Computed values

| crystal | space group | case | theory | V/N [Å³/atom] | observed |
|---|---|---|---|---|---|
| Ca2NiO4 | I4/mmm, #139 | - | r2SCAN meta-GGA | 11 | - |
| delafossite EuCuO2 | - | - | r2SCAN meta-GGA | 16 | volume 16.23 Å³/atom (diffraction) |
| Cr3Ge0.25Ir0.75 | Pm-3n, #223 | random alloy | r2SCAN meta-GGA | 13 | - |
| Mg0.9Cd0.1CN2 | R-3m, #166 | random alloy | r2SCAN meta-GGA | 11 | - |